Simulation summary

DFT (PBE) run on ordered Ga0.8Al0.2N in #119, +1.5% biaxial strain in the (100) plane finished: V/N = 12 Å³ per atom
DFT (r2SCAN) run on zirconium germanate (ZrGeO4) in #12 finished: V/N = 13 Å³ per atom; vs expt.: ZrGeO4 (I41/a): volume 10.41 Å³/atom (diffraction)
DFT (PBEsol) run on potassium disilicate (K2Si2O5) in #88 finished: V/N = 16 Å³ per atom; vs expt.: K2Si2O5 (Cc): volume 15.15 Å³/atom (150 K, diffraction)
DFT (LDA) run on Ge3Si5 in P3m1, -1% biaxial strain in the (0001) plane finished: V/N = 20 Å³ per atom